{"compound": "orthorhombic NiNa2Se2", "space_group": "#36", "method": "LC-ωPBE", "calculated band gap [eV]": 6.7}
{"compound": "tetragonal Ga4ZnSr2Ge3", "space_group": "#115", "system": "V_Ga (q = 0) (site 3 of 3), cell size N_atoms = 30", "method": "DFT-PBEsol", "DOS within ~0.4 eV of EF [states/eV per atom]": 0.320}
{"compound": "omega-WB2", "system": "vanadium on the W site, substituted fraction x = 1/16", "method": "DFT-r2SCAN", "lattice parameter along the a axis [angstrom]": 3.006, "c lattice constant [angstrom]": 13.93, "mean distance between the dopant and its 10 nearest neighbours [angstrom]": 2.304, "relative change in volume per atom [%]": -0.585}
{"compound": "monoclinic InNa3Sb2", "space_group": "#14", "system": "Ge_Sb (site 3 of 4), substituted fraction x = 1/16", "method": "DFT-r2SCAN", "calculated E_gap (HOMO-LUMO) [eV]": 0.000}
{"compound": "orthorhombic GeSiCSn", "space_group": "#25", "system": "B_C (next to 4 Sn), substituted fraction x = 1/8", "method": "DFT-HSE06", "DOS within ~0.4 eV of EF [states/eV per atom]": 0.082}
{"compound": "(101)-oriented tetragonal CoCu2Br4 surface", "space_group": "#121", "system": "14.8 Å thick film", "method": "DFT-HSE06", "calculated band gap [eV]": 2.8}
{"compound": "rhombohedral Sc4Sb3AsO12", "space_group": "#160", "method": "DFT-r2SCAN", "atomic volume [Å^3/atom]": 15}
{"compound": "trigonal HfP2O6F2", "space_group": "#164", "method": "SCAN+rVV10", "heat of formation [eV atom⁻¹]": -3.1}
{"compound": "K2Li2HfSe4", "space_group": "C2/m", "system": "neutral K vacancy, 27-atom cell, from the pure elements", "method": "PET-MAD-S 1.6 (machine-learned potential)", "formation energy E_f [eV]": 2.8}
{"compound": "BiSbSe3", "space_group": "Pmn21", "system": "sheet, 3 layers", "method": "SG4", "remark": "doubtful", "CBM depth below vacuum [eV]": 4.1}
{"compound": "rhombohedral Al3InP3Sb", "space_group": "#160", "system": "V_In (q = 0), cell size N_atoms = 32", "method": "r2SCAN+rVV10", "largest on-site spin moment [μB]": 0.370}
{"compound": "triclinic Al2Fe3Si3", "space_group": "#2", "method": "DFT-HSE06", "atomic volume [Å^3/atom]": 12, "experiment": "volume 12.54 Å³/atom (293 K, diffraction)"}
{"compound": "(110)-oriented tetragonal ZnScY2 surface", "space_group": "#99", "system": "4.8 Å thick film", "method": "DFT-r2SCAN", "surface energy σ [J/m^2]": 1.0}
{"compound": "monoclinic VHfO4", "space_group": "#14", "method": "DFT-r2SCAN", "magnetization M [μB/atom]": 0.2}
{"compound": "trigonal Bi2La3Te", "space_group": "#164", "method": "MS0", "calculated band gap [eV]": 0.0}
{"compound": "CoCuInBi", "space_group": "Pmc21", "system": "(010) surface, 5.5 Å film", "method": "DFT-r2SCAN", "DOS within ~0.2 eV of EF [states/eV per atom]": 0.509, "largest on-site spin moment [μB]": 1.298}
{"compound": "monoclinic CdClI", "space_group": "#11", "method": "HSE06+D3", "atomic volume [Å^3/atom]": 33}
{"compound": "(001)-oriented orthorhombic ScGe surface", "space_group": "#62", "system": "8.1 Å thick film", "method": "DFT-r2SCAN", "⟨dNN⟩ [angstrom]": 2.654, "separation of the film's two opposite outermost atomic planes [angstrom]": 7.086, "shortest interatomic distance [angstrom]": 2.546}
{"compound": "hexagonal Al3Cu3Ni2", "space_group": "#189", "system": "In_Al, substituted fraction x = 1/9", "method": "r2SCAN+SOC", "remark": "doubtful: it includes the strain energy of another functional's geometry", "substitution energy [eV]": 1.2}
{"compound": "(11-20)-oriented rhombohedral Ga2Zn2LaCa2 surface", "space_group": "#166", "system": "8.8 Å thick film", "method": "DFT-r2SCAN", "work function [eV]": 3.4}
{"compound": "PtCoNi2Si2", "space_group": "P4mm", "method": "vdW-DF2", "atomic volume [Å^3/atom]": 13}
{"compound": "tetragonal PdTaTiHf", "space_group": "#99", "method": "DFT-PBEsol", "bulk modulus K [GPa]": 162}
{"compound": "LaNi2Al3", "space_group": "P6/mmm", "system": "neutral Al vacancy, 36-atom cell, from the pure elements", "method": "DFT-r2SCAN", "formation energy E_f [eV]": 2.4}
{"compound": "BaOs4Sb12", "space_group": "Im-3", "system": "neutral Sb-on-Os antisite, 34-atom cell", "method": "DFT-PBEsol", "DOS within ~0.4 eV of EF [states/eV per atom]": 0.269}